First-principles data

Q: What does PBEsol give for rock-salt BaO (Fm-3m)?
A: The G_VRH is 37.70 GPa, the Young's modulus (Voigt–Reuss–Hill average) is 97.47 GPa, the stiffness matrix element C11 is 136.7 GPa, the stiffness matrix element C12 is 49.28 GPa, the stiffness matrix element C44 is 34.16 GPa and the ν (Hill average) is 0.293.
Experiment gives it a shear modulus of 36 GPa (cubic, single crystal, 298 K, Hill average from single-crystal moduli), a C11 of 126.1 GPa (experimental value quoted from Madelung's handbook), a C12 of 48.1 GPa (single crystal, 293 K, ultrasonic), a C44 of 34.4 GPa (cubic, single crystal, 298 K) and a Poisson's ratio of 0.282 (rock salt, 280 K, adiabatic, Hill average of single-crystal constants, ultrasonic pulse).

Task: estimate the PET-OMat-S (machine-learned potential) result for Mg2Si2P3Bi (C2, No. 5).
Answer: G_VRH 25.76 GPa, Young's modulus (Voigt–Reuss–Hill average) 67.23 GPa, ν (Hill average) 0.305, longitudinal sound velocity vl (polycrystalline) 5.076 km/s, isotropic aggregate VS 2.689 km/s and elastic-constant Debye temperature TD 311.5 K

Q: What does r2SCAN give for CaSb2SnO6 (R3, No. 146)?
A: The G_VRH is 27.90 GPa, the Young's modulus (Voigt–Reuss–Hill average) is 72.80 GPa, the stiffness matrix element C11 is 136.2 GPa, the stiffness matrix element C12 is 71.50 GPa and the stiffness matrix element C13 is 29.31 GPa.

Task: estimate the MACE-MPA-0 (machine-learned potential) result for the barium ruthenium indium oxide Ba2RuInO6 (Fm-3m, No. 225) (remark: not the ground state).
Answer: G_VRH 69.20 GPa, Young's modulus (Voigt–Reuss–Hill average) 176.5 GPa, stiffness matrix element C11 222.7 GPa, stiffness matrix element C12 84.75 GPa, stiffness matrix element C44 69.35 GPa and ν (Hill average) 0.275

Task: estimate the SevenNet-0 (machine-learned potential) result for BaRh3Sn2 intermetallic (P6/mmm, No. 191).
Answer: G_VRH 37.12 GPa, Young's modulus (Voigt–Reuss–Hill average) 98.33 GPa, stiffness matrix element C11 117.9 GPa, stiffness matrix element C12 56.56 GPa, stiffness matrix element C13 86.90 GPa and stiffness matrix element C33 200.0 GPa

Q: What does r2SCAN give for CaLaRhPt (Amm2)?
A: The G_VRH is 26.61 GPa, the Young's modulus (Voigt–Reuss–Hill average) is 71.44 GPa, the ν (Hill average) is 0.342, the longitudinal sound velocity vl (polycrystalline) is 3.612 km/s, the isotropic aggregate VS is 1.768 km/s and the elastic-constant Debye temperature TD is 207.1 K.

Q: What does rVV10 give for ZrTe2Se (P2_1/m, No. 11)?
A: The G_VRH is 21.49 GPa, the Young's modulus (Voigt–Reuss–Hill average) is 54.28 GPa and the ν (Hill average) is 0.263.

Task: estimate the r2SCAN result for the tantalum niobium arsenide TaNbAs2 (Imm2, No. 44).
Answer: G_VRH 98.76 GPa, Young's modulus (Voigt–Reuss–Hill average) 250.4 GPa, ν (Hill average) 0.268, longitudinal sound velocity vl (polycrystalline) 5.564 km/s, isotropic aggregate VS 3.133 km/s and elastic-constant Debye temperature TD 399.9 K

Q: What does PET-OMAD-S (machine-learned potential) give for Al3As2Sb (P3m1, No. 156)?
A: The G_VRH is 32.67 GPa, the Young's modulus (Voigt–Reuss–Hill average) is 83.07 GPa, the stiffness matrix element C11 is 107.9 GPa, the stiffness matrix element C12 is 38.08 GPa, the stiffness matrix element C13 is 32.98 GPa and the stiffness matrix element C33 is 121.5 GPa.

Task: estimate the PBEsol result for SrAg2S2 (I4/mmm).
Answer: G_VRH 19.16 GPa, Young's modulus (Voigt–Reuss–Hill average) 52.64 GPa, stiffness matrix element C11 116.2 GPa, stiffness matrix element C12 49.10 GPa and stiffness matrix element C13 44.36 GPa

Q: What does PET-OMAD-S (machine-learned potential) give for SrLaAgS3 (C2/m)?
A: The G_VRH is 21.98 GPa, the Young's modulus (Voigt–Reuss–Hill average) is 57.36 GPa, the frequency of the highest optical mode at Γ in the computed cell is 272.7 cm⁻¹, the ν (Hill average) is 0.304, the longitudinal sound velocity vl (polycrystalline) is 3.990 km/s and the isotropic aggregate VS is 2.116 km/s.

Task: estimate the PET-MAD-S 1.6+D3(BJ) (machine-learned potential) result for the cesium strontium thallium chloride CsSrTlCl6 (P312, No. 149).
Answer: G_VRH 3.58 GPa, Young's modulus (Voigt–Reuss–Hill average) 9.84 GPa, stiffness matrix element C11 23.65 GPa, stiffness matrix element C12 16.30 GPa, stiffness matrix element C13 10.56 GPa and stiffness matrix element C33 11.65 GPa

Task: estimate the PET-OMat-S (machine-learned potential) result for La2IrNi2 intermetallic (Immm, No. 71).
Answer: G_VRH 20.95 GPa, Young's modulus (Voigt–Reuss–Hill average) 58.54 GPa, ν (Hill average) 0.397, longitudinal sound velocity vl (polycrystalline) 3.542 km/s, isotropic aggregate VS 1.463 km/s and elastic-constant Debye temperature TD 181.8 K

Q: What does PET-MAD-S 1.6 (machine-learned potential) give for Ca2CuZn3 intermetallic (R-3m, No. 166)?
A: The G_VRH is 26.02 GPa, the Young's modulus (Voigt–Reuss–Hill average) is 67.45 GPa, the stiffness matrix element C11 is 89.78 GPa, the stiffness matrix element C12 is 40.09 GPa, the stiffness matrix element C13 is 34.70 GPa and the stiffness matrix element C33 is 97.17 GPa.

Task: estimate the SevenNet-l3i5 (machine-learned potential) result for HfV2SiC4 (P3m1) (remark: doubtful: it relaxed to a cell whose proportions differ from the given one's by over 8%).
Answer: G_VRH 43.82 GPa, Young's modulus (Voigt–Reuss–Hill average) 122.0 GPa, stiffness matrix element C11 247.4 GPa, stiffness matrix element C12 171.3 GPa, stiffness matrix element C13 148.6 GPa and stiffness matrix element C33 258.0 GPa

Q: What does MACE-MPA-0 (machine-learned potential) give for the calcium titanium nitride CaTi2N3 (Immm, No. 71)?
A: The G_VRH is 84.90 GPa, the Young's modulus (Voigt–Reuss–Hill average) is 214.5 GPa, the ν (Hill average) is 0.263, the longitudinal sound velocity vl (polycrystalline) is 8.012 km/s, the isotropic aggregate VS is 4.542 km/s and the elastic-constant Debye temperature TD is 657.5 K.

Task: estimate the MACE-MPA-0+D3(BJ) (machine-learned potential) result for CoAsO4 (C2/m, No. 12).
Answer: G_VRH 41.02 GPa, Young's modulus (Voigt–Reuss–Hill average) 104.4 GPa and ν (Hill average) 0.272

Q: What does PET-MAD-S 1.6 (machine-learned potential) give for ZrAuCu2 intermetallic (Pmm2, No. 25) (remark: doubtful: it relaxed to a cell whose proportions differ from the given one's by over 8%)?
A: The G_VRH is 30.00 GPa, the Young's modulus (Voigt–Reuss–Hill average) is 83.24 GPa, the ν (Hill average) is 0.387, the longitudinal sound velocity vl (polycrystalline) is 3.867 km/s, the isotropic aggregate VS is 1.658 km/s and the elastic-constant Debye temperature TD is 222.3 K.

Task: estimate the PET-MAD-S 1.6 (machine-learned potential) result for the calcium niobium phosphide CaNbP (P4/nmm, No. 129).
Answer: G_VRH 40.27 GPa, Young's modulus (Voigt–Reuss–Hill average) 105.4 GPa, stiffness matrix element C11 138.9 GPa, stiffness matrix element C12 125.4 GPa, stiffness matrix element C13 45.91 GPa and stiffness matrix element C33 134.3 GPa

Task: estimate the SevenNet-l3i5 (machine-learned potential) result for the titanium tantalum niobium carbide TiTa2NbC4 (P4/mmm, No. 123).
Answer: G_VRH 171.3 GPa, Young's modulus (Voigt–Reuss–Hill average) 431.4 GPa, stiffness matrix element C11 516.7 GPa, stiffness matrix element C12 245.3 GPa, stiffness matrix element C13 130.7 GPa and stiffness matrix element C33 643.8 GPa

Q: What does PET-MAD-S 1.6 (machine-learned potential) give for V6PtAl intermetallic (Pm-3, No. 200)?
A: The G_VRH is 74.65 GPa, the Young's modulus (Voigt–Reuss–Hill average) is 196.3 GPa, the stiffness matrix element C11 is 313.4 GPa, the stiffness matrix element C12 is 108.8 GPa, the stiffness matrix element C44 is 60.32 GPa and the ν (Hill average) is 0.315.

Task: estimate the PBEsol result for BaMo2O4 (Imma).
Answer: G_VRH 21.94 GPa, Young's modulus (Voigt–Reuss–Hill average) 62.31 GPa, largest local magnetic moment (spin contribution) 1.366 μ_B, ν (Hill average) 0.420, longitudinal sound velocity vl (polycrystalline) 4.792 km/s and isotropic aggregate VS 1.783 km/s

Q: What does PET-OMat-S (machine-learned potential) give for Ga5PAsSb3 (R3m, No. 160)?
A: The G_VRH is 30.79 GPa, the Young's modulus (Voigt–Reuss–Hill average) is 76.80 GPa, the stiffness matrix element C11 is 95.96 GPa, the stiffness matrix element C12 is 31.15 GPa, the stiffness matrix element C13 is 23.61 GPa and the stiffness matrix element C33 is 106.9 GPa.

Q: What does BEEF-vdW give for Mg3PCl3 (Pm-3m, No. 221)?
A: The G_VRH is 35.98 GPa, the Young's modulus (Voigt–Reuss–Hill average) is 87.76 GPa, the stiffness matrix element C11 is 100.1 GPa, the stiffness matrix element C12 is 28.14 GPa and the stiffness matrix element C44 is 35.98 GPa.